Benchmark for C5H5N5O (P21/c)

Volume
- calculated, r2SCAN+rVV10: 9.12 Å³/atom
- experiment: 9.55 Å³/atom (293 K, diffraction)
- experiment: 8.75 Å³/atom (120 K, diffraction)